DFT results

Y2Sc2Al3N7 [R-3m, rhombohedral], +1.2% biaxial strain parallel to (0001) by PET-OMat-S (machine-learned potential) → energy relative to the unstrained cell 4.246 meV/atom, mean in-plane stress, positive in tension 5.111 GPa
Ba2TiSnO6 [P4/mmm], -2% biaxial strain in the (110) plane by PET-MAD-S 1.6 (machine-learned potential) → volume 13.1 Å³ per atom
Pt2GeSi [Pmc2_1, orthorhombic], uniaxial [100] strain of -0.8% by PBEsol → density of states within about 0.2 eV of the Fermi level 0.233 states/eV per atom, energy relative to the unstrained cell 0.454 meV/atom, uniaxial stress, positive in tension -1.048 GPa
CoZnO2 [P3m1, trigonal], -1.2% biaxial strain parallel to (0001) by rigid-ion Morse (force field) → energy relative to the unstrained cell 1.874 meV/atom, mean in-plane stress, positive in tension -2.183 GPa
Ti2Mo2C3 [R3m], +2% biaxial strain in the (0001) plane by PBEsol → volume 11.5 Å³ per atom
In2GaSb3 [Imm2], +1.6% uniaxial strain along [010] by PBEsol → longest distance from Sb to its first shell of neighbours 2.824 Å, mean transverse strain -0.432 %
HfWO5 [Pmn2_1, orthorhombic], uniaxial [100] strain of -0.5% by RPBE → energy relative to the unstrained cell 0.242 meV/atom, uniaxial stress, positive in tension -1.089 GPa
GeBi2Te4, sheet by PBE (remark: doubtful) → ionization potential 4.60 eV
SiGe [P6_3/mmc, hexagonal] by LDA → mean Fermi velocity 11.88 10⁵ m/s, energy relative to the I-4m2 structure 47.25 meV/atom
WVCN [P2/m, monoclinic] by LDA → theoretical band gap 0.00 eV
HfZr4CN4 [R3m, rhombohedral], -3% biaxial strain parallel to (0001) by PBE → lattice constant a 3.164 Å, lattice constant c 40.80 Å, density 8.611 g/cm³, mean distance to the nearest neighbour 2.257 Å, shortest distance from Hf to its first shell of neighbours 2.231 Å, longest distance from Hf to its first shell of neighbours 2.235 Å
ScZnAlO4 [R3m, rhombohedral] by MACE-MPA-0 (machine-learned potential) → volume 11.1 Å³ per atom
Ge3Si [P-4m2, tetragonal], sheared by +4.5% between the [100] and [001] axes by Tersoff (force field) → energy relative to the unstrained cell 9.402 meV/atom, shear stress 3.039 GPa
HfTi3Si8 [Amm2] by r²SCAN+rVV10 (remark: doubtful: it includes the strain energy of another functional's geometry) → energy of formation -0.57 eV per atom
nitratine (NaNO3) [R-3c], at 3 GPa by PBE → static permittivity 5.6 [expt.: NaNO3 (R-3c) at ambient pressure: static permittivity = 6.85 (powder, 292 K, radio-frequency dielectric measurement)]
AgCuAl3 [Cm, monoclinic] by LDA → volume 14.8 Å³ per atom